DFT results

Calculations on hexagonal LiO in #194 (-0.8% equibiaxial strain in (10-10)) with DD-PBE0 yield a calculated lowest direct bandgap of 5.884 eV. When unstrained LiO (P63/mmc) is measured, the optical gap is 3.0 eV (powder, 295 K, UV/Vis diffuse reflectance). Calculations on MgCd3B8 in P6/mmm with BEEF-vdW yield a bulk elastic modulus of 143 GPa. Calculations on Li2 Na1 Rh3 Sn3 Zr3 in #44 (pressurized to 6 GPa) with PET-MAD-S 1.6+D3(BJ) (machine-learned potential) (remark: without LO-TO splitting) yield a maximum zone-center phonon frequency (no LO-TO splitting) of 395 cm-1. Calculations on Cd1 Pb2 S2 Se1 in #164 with PBEsol yield a bulk elastic modulus of 65 GPa. With GLLB-SC, we obtain for Br1 Sb1 Sr2 in #166 a directional harmonic mean hole mass ⟨1/m_h*⟩⁻¹ of 0.625 m_0. Calculations on Al2 Ga1 Lu2 N5 in #166 (-3.6% uniaxial deformation along [1-100]) with r2SCAN yield a lowest optical-branch frequency at the BZ center (negative for an imaginary mode) of 61.11 cm-1, an average high-frequency dielectric constant of 7.088 and a long-wavelength index of refraction (isotropic average) of 2.662. With WC, we obtain for CaCdCu4O6 in Pmm2 (remark: doubtful: it includes the strain energy of another functional's geometry) a ΔH_f of -1.0 eV per atom. Calculations on Au3 O4 P1 in #164 with rVV10 yield a lowest optical-branch frequency at the BZ center (negative for an imaginary mode) of -85.87 cm-1.